Computed values

At the vdW-DF-cx level, delta-WN shows a N(E) within ~0.2 eV of EF of 0.514 states/eV per atom and a mean magnitude of the group velocity on the Fermi surface of 7.034 10⁵ m/s.
At the WC level, ReO3-type WO3 (+1.6% uniaxial strain parallel to [001]) shows a calculated band gap Eg of 0.36 eV. In experiments on WO3 (P21/c), the band gap is 2.7 eV (n-type).
At the GGA-PBE level, monoclinic Mo2TiCrN4 (P2/m, monoclinic) shows a magnetic moment per atom of 0.00 Bohr magnetons per atom.
At the GGA-PBE level, TaGeSi (I4mm) (+0.75% biaxial strain in the (001) plane) shows an atomic volume of 15.8 Å3/atom.
At the r²SCAN level, tetragonal HfO2 shows an atomic volume of 10.9 Å3/atom. When HfO2 (P21/c) is measured, the volume is 11.53 Å³/atom (diffraction).
At the GGA-PBE level, monoclinic BaPI (Cc, monoclinic) (remark: doubtful: the gap is so narrow that the bands may be inverted) shows a CBM effective mass of 0.18 m_e.
According to GGA-PBEsol, tetragonal Al6P5As (P-4m2, tetragonal) (at 4 GPa) has a (V − V0)/V0 of -4.242 %.
At the GGA-PBE level, PtZr (Pm-3m) shows an atomic volume of 18.8 Å3/atom. Experimentally, PtZr (Pm-3m) has a volume of 18.13 Å³/atom (diffraction).
According to GGA-PBE, tetragonal RbH8ScN4 (P4/n, tetragonal) (remark: doubtful: it includes the strain energy of another functional's geometry) has a heat of formation of -0.66 eV per atom.
At the LAK level, cubic BiTiO3 (Pm-3m, cubic) shows an atomic volume of 12.7 Å3/atom.
At the GGA-PBEsol level, tetragonal Fe2Pt3Co3 (P4mm, tetragonal) shows a D_calc of 14.48 g/cm³, a mean distance to the closest neighbouring atom of 2.513 Å, a unit-cell parameter a of 3.734 Å, a unit cell dimension c of 7.188 Å and a mean distance d_avg of the 12 nearest atoms from the Co site of 2.552 Å.
According to GGA-PBE, InGa2Bi3 (P3m1) (-0.8% biaxial strain in the (0001) plane) has an atomic volume of 35.1 Å3/atom.